CoIr5Si3 (space group I-4m2) was studied in PBEsol+SOC, where its density of states within about 0.2 eV of the Fermi energy equals 0.936 states/eV per atom and its maximum absolute m_orb over all atomic sites equals 0.025 μB.
Within r²SCAN, RuGe2 (space group I4/mcm) is found to have an incompressibility of 168 GPa.
Within r²SCAN, InGa4AlP6 (space group Pmm2) is found to have a volume of 21.1 Å3/atom.
SrCoNi3O8 (space group R-3m) was studied in PBEsol+DMFT, where its largest lasting magnetic moment of any d shell in the paramagnetic regime equals 0.354 μB, its largest unscreened (instantaneous) d-shell local moment equals 1.241 μB and its quasiparticle mass enhancement 1/Z equals 1.510.
Fe2Pt3Ni2 (space group Cm) ((010) biaxial strain, ε = -1%) was studied in rMS-RPBEl, where its density of states within about 0.2 eV of the Fermi energy equals 0.834 states/eV per atom, its spin polarization around the Fermi energy equals -47.90 % and its largest atomic spin magnetic moment equals 3.046 μB.
Within HSE, AuPbBi (space group F-43m) (remark: doubtful: the k-mesh, or the interpolation on it, may be too coarse) is found to have an average electron speed at the Fermi level of 8.949 10⁵ m/s.
Within PET-MAD-S 1.6 (machine-learned potential), RbK4CuSb2 (space group R-3m) is found to have a volume of 36.0 Å3/atom.
Within HSE, CaSnS2 (space group R-3m) is found to have a calculated E_g of 1.82 eV.
Within v2-sregTM, Sr4PBiS (space group I4mm) (at 3 GPa) is found to have a harmonic mean of the directional hole effective masses of 0.529 mₑ.
NiZn2Ga (space group P63/mmc) was studied in PET-OMat-S (machine-learned potential), where its incompressibility equals 104 GPa.
SrCuSn2Ge (space group I4mm) was studied in r2SCAN+rVV10, where its density of states within about 0.2 eV of the Fermi energy equals 0.218 states/eV per atom.
Within TASK, nitrogen (space group Immm) (at 3 GPa) is found to have a median energy of optical excitations of 12.36 eV.
Within PBEsol+SOC, FePdAl2 (space group P4/mmm) (on the lattice of FeNiAl2) is found to have a density of states within about 0.2 eV of the Fermi energy of 0.250 states/eV per atom.
Within SevenNet-0 (machine-learned potential), ordered Ge0.5Si3.5C (space group R3m) (remark: without LO-TO splitting) is found to have a maximum zone-center phonon frequency (no LO-TO splitting) of 722 cm-1.
monoclinic gadolinium niobate (uniaxially strained by +2% along [010]) was studied in PBE0 (remark: doubtful: the k-points may have missed a band edge, or a crossing of bands), where its calculated E_g equals 5.92 eV. In experiments on unstrained GdNbO4 (monoclinic fergusonite, C2/c), the band gap is 4.93 eV (powder, UV-vis diffuse reflectance).
Within r2SCAN+D3(BJ), PtTe2 (space group Pa-3) is found to have a volume of 24.1 Å3/atom. In experiments on PtTe2 (P-3m1), the volume is 24.43 Å³/atom (diffraction).
Within r²SCAN, MgCo6GaC2 (space group Fm-3m) (under uniaxial strain of +3% in the [111] direction, other dimensions fixed) is found to have a density of states within about 0.2 eV of the Fermi energy of 0.444 states/eV per atom, a spin polarization around the Fermi energy of 10.85 % and a largest atomic spin magnetic moment of 1.026 μB.
Within vdW-DF2, bismuth telluride (space group C2/m) is found to have a ΔH_f of -0.21 eV per atom. Experiment gives Bi2Te3 (trigonal, R-3m) a formation enthalpy of -79 kJ/mol.
CaGeSe2 (space group Fd-3m) was studied in HSE, where its calculated minimum direct band gap equals 2.450 eV and its median energy of optical excitations equals 4.579 eV.
Within DD-PBE0, fluorine (space group Cmce) is found to have a calculated minimum direct band gap of 10.20 eV.
Within PET-OMat-S (machine-learned potential), LaErLi2Si2 (space group P-3m1) is found to have an elastic stiffness constant C44 of 48.40 GPa, a Voigt-Reuss-Hill Poisson ratio ν_VRH of 0.186, a longitudinal sound speed in the polycrystalline material of 4.982 km s⁻¹, a polycrystalline transverse sound velocity of 3.094 km s⁻¹ and a Debye temperature Θ_D from the average sound velocity of 367.8 K.
xenon (space group Fm-3m) (at 4.5 GPa) was studied in HSE06+D3, where its electron effective mass m* equals 0.44 mₑ.
Ru2Co2Ag (space group I4mm) (at the lattice parameters of Ru2Co2Cu) was studied in PBEsol+DMFT, where its largest lasting magnetic moment of any d shell in the paramagnetic regime equals 0.404 μB, its largest unscreened (instantaneous) d-shell local moment equals 1.557 μB and its quasiparticle mass enhancement 1/Z equals 1.509.
Within GGA-PBEsol, Ba4Ca2SnGeTe8 (space group C2/m) (+3% shear strain between [001] and [010]) is found to have an electron effective mass m* of 0.40 mₑ.